DFT results

[GGA-PBE] tetragonal ScLuAsP (I-4m2): density of states within about 0.4 eV of the Fermi level = 0.135 states/eV per atom, energy of mixing from LuScP2 and LuScAs2 in the P4/mmm structure = 7.728 meV/atom
[GGA-PBE] orthorhombic GaZrSrSb (Amm2): lattice constant a = 4.036 Å, lattice constant b = 4.215 Å, lattice constant c = 12.99 Å, density = 5.566 g/cm³, mean distance to the nearest neighbour = 2.917 Å, shortest distance between two atoms = 2.867 Å
[GGA-PBE] (010) orthorhombic ordered Ta0.5Nb0.5 surface (Cmme), 9.4 Å thick: surface energy = 2.2 J/m2
[GGA-PBE] tetragonal InCuGeSe4 (I-4): computed widest gap near the Fermi level = 0.740 eV, computed gap between filled and empty levels = 0.740 eV [measured: InCuGeSe4 (tetragonal): band gap = 1.26 eV]
[GGA-PBEsol] (111) bcc W surface, 5.5 Å thick: mean distance to the nearest neighbour = 2.536 Å, distance between the film's outermost nuclei = 3.893 Å, shortest distance between two atoms = 2.525 Å
[DFT-LDA] Pb2ZrTiO6 (P4mm): computed widest gap near the Fermi level = 1.665 eV, computed gap between filled and empty levels = 1.665 eV
[PET-OMat-S (machine-learned potential)] (001) B20 NiSi surface (P2_13), 11.3 Å thick: surface energy = 0.8 J/m2
[r²SCAN] trigonal ordered GaSe0.5S0.5 (P3m1), freestanding sheet, 2-layer stack: ionization potential = 5.9 eV
[GGA-PBE] triclinic PtPdSe2S2 (P-1) (remark: doubtful: it relaxed to a cell whose proportions differ from the given one's by over 8%): electron effective mass = 0.88 m_e
[HSE06+D3(BJ)] InS, I substituting for S in a sheet, 1 in 18: computed widest gap near the Fermi level = 2.393 eV, computed gap between filled and empty levels = 0.000 eV, net spin moment of the cell = 0.999 μB, largest spin moment on one atom = 0.033 μB
[PBE+D3(BJ)] rhombohedral SnCdO3 (R32) (remark: doubtful: it includes the strain energy of another functional's geometry): formation energy = -1.3 eV/atom
[HSE06+D3(BJ)] (001) NaCl-type LiF surface, 13.7 Å thick: electron affinity = 0.9 eV [measured: LiF (Fm-3m): electron affinity = 1 eV (nanostructure, 15 nm nanocrystalline film on Si(001), not epitaxial, (e)]
[r²SCAN] (11-20) hexagonal MoSiC2 surface (P6_3mc), 7.8 Å thick: surface energy = 2.0 J/m2
[PET-MAD-S 1.6 (machine-learned potential)] Hf2ZrTi2N5 (C2/m), neutral Hf-on-Ti antisite, 30-atom cell, from the pure elements: formation energy = 0.0 eV
[revTPSS] monoclinic ordered Cs2Te0.5Se2.5 (Cm): hole mass (harmonic mean over directions) = 2.402 m_e
[DFT-LDA] orthorhombic ordered Sn0.5Ge0.5Se (Pmc2_1), freestanding sheet, 2-layer stack (remark: doubtful): ionization potential = 5.0 eV
[GGA-PBE] trigonal PtS2 (P-3m1), freestanding sheet, 1L (remark: doubtful: it includes the strain energy of another functional's geometry): formation energy = -0.4 eV/atom
[r²SCAN] (111) cubic BaCl2 surface, 4.2 Å thick: electron affinity = 1.5 eV
[RPBE] rhombohedral Sn4AuPt (R-3m) (remark: doubtful): density of states within about 0.4 eV of the Fermi level = 0.484 states/eV per atom
[PET-OMat-S (machine-learned potential)] orthorhombic Nb2TiHfGe8 (C222): transverse speed of sound in a polycrystal = 3.178 km/s, elastic Debye temperature = 409.5 K
[MACE-MPA-0 (machine-learned potential)] tetragonal Al5CoW2 (P4/mmm), Ga_Al center (next to 8 Al and 4 W), substituted fraction x = 1/20: substitution energy = 0.3 eV
[GGA-PBE] marcasite FeTe2 (Pnnm): lattice constant a = 5.256 Å, lattice constant b = 6.254 Å, lattice constant c = 3.892 Å [measured: a = 5.29, b = 6.27, c = 3.86 Å (on the paper's own axes)]
[GGA-PBE] trigonal TiZrHfN3 (P3m1), V_Ti^{0} center, 24-atom supercell: density of states within about 0.4 eV of the Fermi level = 0.304 states/eV per atom
[DFT-LDA] hexagonal Co3Ti3GeSi2 (P-62m), As_Si center, dopant: As, 16.7%: lattice constant a = 5.937 Å, lattice constant c = 3.695 Å, mean distance from the doped site to its 9 nearest neighbours = 2.487 Å, change in volume per atom = 0.409 %
[GGA-PBE] (100) monoclinic CuAu2Pt3 surface (C2/m), 8.6 Å thick: computed band gap = 0.0 eV
[r²SCAN] tetragonal Sn3CaSe2S2 (P4/mmm) (remark: doubtful: the cell and its end members may not have kept one structure): energy of mixing from CaSn3Se4 and CaSn3S4 in the Pm-3m structure = 17.80 meV/atom
[SevenNet-0 (machine-learned potential)] wurtzite GaN (P6_3mc), V_Ga^{0} center, 36-atom simulation cell, Ga-rich chemical potentials: formation energy = 7.2 eV
[r²SCAN] (110) zinc-blende AlP surface, 5.8 Å thick (remark: doubtful: it includes the strain energy of another functional's geometry): surface energy = 1.1 J/m2
[MACE-MPA-0 (machine-learned potential)] Ge3SnSi2N8 (Pm): formation energy = -0.4 eV/atom
[GGA-PBEsol] (010) orthorhombic NiCoSi2 surface (Pmc2_1), 17.3 Å thick: surface energy = 3.3 J/m2
[vdW-DF-cx] (001) monoclinic IrRu2 surface (C2/m), 12.5 Å thick: work function = 5.0 eV
[PET-OMAD-S (machine-learned potential)] monoclinic ordered Ga0.5Al0.5Sb (Cm): bulk modulus = 48 GPa